Simulation summary

* EuF<sub>3</sub> [Pnma, No. 62]: r2SCAN+D4 lattice constant a 6.632 Å, b lattice parameter 7.006 Å, lattice parameter c 4.357 Å; vs measured: a = 6.616, b = 7.013, c = 4.392 Å (diffraction, on the paper's own axes)
* 3C-SiC: PET-MAD, Reuss's bound at 300 K, on a structure that the potential relaxed and DFT didn't K<sub>0</sub> 199 GPa; vs measured: bulk modulus = 225 GPa (zinc blende (3C, beta), quoted earlier experiment)
* cubic Sc<sub>2</sub>O<sub>3</sub>: HSEsol lattice constant a 9.752 Å; vs measured: a = 9.849 Å (cubic C-type (bixbyite))
* beta-AlK<sub>3</sub>F<sub>6</sub>: rev-vdW-DF2 calculated VBM–CBM gap 6.61 eV